UPt2Si2 (P4/nmm) by r²SCAN => energy of formation -1.0 eV per atom
tetragonal Al8MgSr3 (P4/mmm, #123) by r²SCAN => energy of formation -0.2 eV per atom
hexagonal Te3ThY2 (P-6m2, #187) by r2SCAN+rVV10 => energy of formation -1.4 eV per atom
trigonal CuFN (P-3m1, #164) by r2SCAN+D4 => energy of formation -0.8 eV per atom
tetragonal Al2PbTe4 (I-42m, #121) by HSE06+D3 => energy of formation -0.3 eV per atom
Ba2NiF6 (I4/mmm) by r2SCAN+U => energy of formation -3.6 eV per atom
ThCoGa4 (Cmcm) by r2SCAN+rVV10 => energy of formation -0.5 eV per atom
orthorhombic AsS2TeTl3 (P2_12_12_1, #19) by HSE06+D3 => energy of formation -0.3 eV per atom
tetragonal Ga3Ta (I4/mmm, #139) by r²SCAN => energy of formation -0.2 eV per atom
AlOCl (Pmmn) by r²SCAN => energy of formation -2.6 eV per atom [lab value: formation enthalpy = -794.8 kJ/mol (powder, 298 K, solution calorimetry)]
rhombohedral Be2F8K2Pb (R-3m, #166) by r²SCAN => energy of formation -3.2 eV per atom
orthorhombic CO5Sr3 (Pnma, #62) by r²SCAN => energy of formation -2.6 eV per atom